1. RhTi₂ in #139, external pressure of 2.5 GPa: r²SCAN a 3.036 angstrom, unit-cell edge length c 9.755 angstrom, ρ 7.335 g/cm³, ⟨d_NN⟩ 2.665 angstrom, minimum first-shell distance around Ti 2.665 angstrom, maximum first-shell bond length around titanium 3.299 angstrom; vs experiment: RhTi2 (MoSi2 type, I4/mmm) at ambient pressure: a = 3.06, c = 9.81 Å (alloy with 30 at.% Rh); RhTi2 (phase not stated) at ambient pressure: density 6.76 g/cm³
2. O₈Pb₂Si₃ in #12: HSE06+BSE binding energy E_b of the lowest-energy direct exciton 0.675 eV, lowest dipole-allowed exciton energy 4.143 eV, refractive index at 589 nm including excitonic effects 2.046
3. C₁₂H₁₄Ru in #19, external pressure of 3 GPa: LDA calculated minimum direct band gap 2.885 eV
4. IRb in #160: r2SCAN+D3(BJ)-ATM directional harmonic mean hole mass ⟨1/m_h*⟩⁻¹ 1.376 m₀
5. Cd₂Fe₃Zn in #123: r²SCAN average DOS within approximately ±0.2 eV of the Fermi level 0.449 states/eV per atom, spin polarization near the Fermi level -34.98 %, largest on-site spin moment 2.979 μ_B, orbital magnetic moment μ_L of the most magnetic species 0.048 μ_B
6. MgCr5Te8 in F-43m: MACE-MPA-0 (machine-learned potential) polycrystalline P-wave velocity 3.698 km/s, polycrystalline transverse sound velocity 1.817 km/s, θ_D from the mean sound velocity 199.8 K
7. CsNa₂P in #166, constrained to the CsNa₂As lattice: PBEsol (remark: doubtful: the gap is so narrow that the bands may be inverted) effective mass of electrons 0.08 m₀
8. CrTi₂ in #139, (001) biaxial strain, ε = -3%: SCAN atomic volume 14.6 Å³/atom
9. Au₃Pd₇ in #12: PBEsol (remark: without LO-TO splitting) maximum zone-center phonon frequency (no LO-TO splitting) 208 cm-1
10. BiGaO₆Se in #149: r²SCAN atomic volume 12.1 Å³/atom
11. BeGeNa₂P₂ in #156: r²SCAN atomic volume 19.5 Å³/atom
12. AuGa₁₂PtSr₂ in #139, (100) biaxial strain, ε = +1%: r²SCAN unit-cell edge length c 16.28 angstrom, ρ 7.309 g/cm³, ⟨d_NN⟩ 2.655 angstrom, minimum first-shell distance around Au 2.667 angstrom, maximum first-shell bond length around gold 2.667 angstrom, (100) out-of-plane strain -0.981 %
13. Al₇Co₂Cu₂ in #12: r²SCAN ρ 4.939 g/cm³, ⟨d_NN⟩ 2.394 angstrom, a 5.989 angstrom, lattice constant b 7.555 angstrom, unit-cell edge length c 6.603 angstrom, β angle of the conventional unit cell 102.5 degrees
14. Cl₂Sn in #164: rev-vdW-DF2 atomic volume 29.7 Å³/atom; vs experiment: Cl2Sn (Pnma): volume 26.49 Å³/atom (diffraction)
15. GaSe2 in P1: DD-r2SCANH calculated minimum direct band gap 1.583 eV
16. YLuO3 in R-3c: r²SCAN E_form -3.72 eV/atom
17. LuC2 in C2/c, on the lattice of GdC2: PBEsol ⟨d_NN⟩ 1.648 angstrom, mean bond length between the Lu site and its 10 nearest neighbours 2.660 angstrom
18. TiRuAl3 in P3m1: r²SCAN atomic volume 16.8 Å³/atom
19. La2Co2Ga in R-3m: PBEsol frequency of the lowest Γ-point optical mode (negative values denote imaginary frequencies) 34.01 cm-1
20. CsRbAgSb in P21/m: TASK directional harmonic mean hole mass ⟨1/m_h*⟩⁻¹ 2.614 m₀
21. IIn₂LiS₃ in #8: PBEsol E_form -0.80 eV/atom
22. AuF₆Mn in #148: PBEsol net magnetization 0.25 μB/atom
23. CdMoF6 in R-3, +1.6% biaxial strain in the (0001) plane: WC largest on-site spin moment 1.544 μ_B, strain energy E_s 0.663 meV/atom, average in-plane stress (tensile positive) 0.482 GPa
24. RbScTe₂ in #194: SevenNet-0 (machine-learned potential) atomic volume 35.1 Å³/atom